Simulation summary

| crystal | space group | system | measured | functional | volume [Å³ per atom] |
|---|---|---|---|---|---|
| ordered In0.5Ga0.5Se0.75Te0.25 | Cm | - | - | HSE06+D3(BJ) | 27.1 |
| As3B4Sb | P-43m | - | - | r2SCAN | 14.8 |
| CaRuZn | Imma | - | - | LDA | 17.0 |
| AsIn4N3 | Pm | - | - | PET-OMat-S (machine-learned potential) | 18.9 |
| Ba2F5Fr | I4/mmm | - | - | r2SCAN | 22.6 |
| Mg2PN3 | Cmc21 | +0.5% uniaxial strain along [001] | unstrained Mg2PN3 (Cmc21): volume 10.87 Å³/atom (diffraction) | MACE-MPA-0 (machine-learned potential) | 11.1 |
| Mg2NbZn3 | P4/mmm | - | - | r2SCAN+SOC | 16.5 |
| C4Mo2SiTi | P3m1 | - | - | PBEsol | 11.7 |
| α-molybdenum ditelluride | - | - | volume 24.96 Å³/atom (diffraction) | r2SCAN+rVV10+SOC | 25.7 |
| C49 titanium disilicide | Cmcm | - | TiSi2 (Fddd): volume 14.14 Å³/atom (diffraction) | r2SCAN | 14.2 |
| AgCu8 | I4/mmm | - | - | r2SCAN | 12.1 |
| Cd3Mg3S2Se4 | P3m1 | - | - | PET-OMat-S (machine-learned potential) | 27.1 |